Sn2Si (P3m1); DFT (PBEsol); calculated band gap 0.00 eV
dicalcium cuprate (Immm), same cell size and shape as Sr2CuO3; AM05; calculated band gap 0.00 eV [experiment: unstrained Ca2CuO3 (Immm): band gap 1.7 eV (electron spectroscopy)]
Ag2NiSn (Pmn2_1), biaxial ε_∥ = -2.4%, (010) plane; DFT (PBEsol); calculated band gap 0.00 eV
VTi3Si8 (Pmm2), same cell size and shape as HfTi3Si8; DFT (PBEsol); calculated band gap 0.00 eV
SnPbSSe, free-standing 2D crystal, ε_biax = +2.25% in plane; HSE06@PBE; calculated band gap 1.26 eV
Sc2In3AlN6 (Pm), [100] axis strained uniaxially by +2%; DFT (PBEsol); calculated band gap 1.64 eV
Hf2TiSiO8 (Cmm2), biaxial ε_∥ = +1%, (100) plane; DFT (PBE); calculated band gap 2.17 eV
Zn4SSe3 (Pmm2), at 2 GPa; DFT-LDA; calculated band gap 0.00 eV
HgGeCl6, free-standing 2D crystal; DFT (PBEsol); calculated band gap 2.51 eV
ordered Cd0.5Zn0.5O (Cm), biaxial ε_∥ = -2%, (001) plane; DFT (PBE) (remark: doubtful: the gap is so narrow that the bands may be crossed or inverted); calculated band gap 0.04 eV
Sc4In3N7 (C2/m), [010] axis strained uniaxially by +1%; DFT (PBEsol); calculated band gap 1.36 eV
Pb2TiTaO6 (P4/mmm); DFT (PBEsol); calculated band gap 0.00 eV
ordered In0.4Ga0.6N (C2); HSE06 hybrid DFT; calculated band gap 1.59 eV [experiment: In0.4Ga0.6N (alloy, P63mc): band gap 2.05 eV (film, optical transmission)]
Fe9Pt2Pd (P4/mmm), biaxially strained by +4.5% in the (100) plane, cell otherwise fixed; DFT (PBE); calculated band gap 0.00 eV
SiO2 (P6222), +2% uniaxial strain along [11-20]; PBE0@PBE; calculated band gap 8.10 eV [experiment: unstrained SiO2 (amorphous): band gap 8.9 eV (approximate)]
cubic Sr2CdWO6, external pressure of 2 GPa; HSE06@PBE; calculated band gap 4.77 eV